| Crystal | Space group | System | Method | Result | lab value |
|---|---|---|---|---|---|
| TiO2 | Pca21 | at the lattice parameters of ZrO2 | PBE | calculated energy band gap 2.1 eV | unstrained TiO2 (anatase, I41/amd): band gap = 3.2 eV |
| AlInCo4Fe2 | R-3m | +3.6% equibiaxial strain in (0001), other strain components zero | PBEsol | maximum spin magnetic moment on a single atom 2.793 μ_B; E(ε) − E(0) 40.49 meV/atom; direction-averaged in-plane stress σ_ip (positive for tension) 14.02 GPa | - |
| PdNi2Co | P3m1 | - | MACE-MPA-0 (machine-learned potential) | stiffness matrix element C44 68.20 GPa; Poisson's ratio (Hill) 0.316; speed of sound (longitudinal, polycrystalline) 5.618 km/s; aggregate shear-wave velocity V_S 2.912 km/s; Θ_D (elastic) 421.0 K | - |
| NbZrBaNaO6 | F-43m | - | HSE06 | calculated energy band gap 3.8 eV | - |
| Ta3V7Ge6 | P-62m | - | SevenNet-0 (machine-learned potential) | cell volume per atom 15 Å3/atom | - |
| Zn2CdTe3 | C2221 | under biaxial strain of +2.25% in the (100) plane | r2SCAN | lattice constant a 6.111 Å; b-axis lattice constant 19.14 Å; cell parameter along the c axis 6.394 Å; ρ 5.558 g/cm³; average nearest-neighbor distance 2.699 Å; minimum first-shell coordination distance d_min of Zn 2.669 Å | - |
| SnGeSi2O8 | Cmm2 | - | PBE | average electron effective mass 0.31 m0 | - |
| MnAg6O5 | Cmcm | - | PBE+U | ΔE_f -0.6 eV/atom | - |
| AgMo | Cmmm | - | PBEsol | ΔE_f 0.5 eV/atom | - |
| AlSc2YN4 | I4/mmm | uniaxial strain ε = +1% along [100] | LAK | hole effective mass m_h* harmonically averaged over directions 0.413 m0 | - |
| Fe2LaPbO6 | R32 | - | PBEsol | ΔE_f -1.9 eV/atom | - |
| 10H-SiC | P3m1 | uniaxial strain ε = +2% along [1-100] | r2SCAN | cell volume per atom 10 Å3/atom | unstrained SiC (P3m1): volume = 10.34 Å³/atom (diffraction) |
| wurtzite MgO | P63mc | under biaxial strain of +3% in the (11-20) plane | rigid-ion Morse (force field) | cell volume per atom 12 Å3/atom | unstrained MgO (Fm-3m): volume = 9.33 Å³/atom (diffraction) |
| NbDyS4 | I-4m2 | at 3 GPa | LDA | magnetic moment 0.8 μ_B/atom | - |
| Cd2BaP2 | P-3m1 | under biaxial strain of +1% in the (11-20) plane | PBE | lattice constant a 4.478 Å; cell parameter along the c axis 7.677 Å; ρ 5.323 g/cm³; average nearest-neighbor distance 2.807 Å; minimum first-shell coordination distance d_min of Ba 3.280 Å; maximum first-shell bond length around barium 3.300 Å | unstrained Cd2BaP2 (P-3m1): a = 4.402 Å (powder, Guinier X-ray diffraction) |
| ZnMgSi2N4 | P21 | under biaxial strain of +1.5% in the (001) plane | HSE06@PBE | calculated lowest direct bandgap 5.265 eV | - |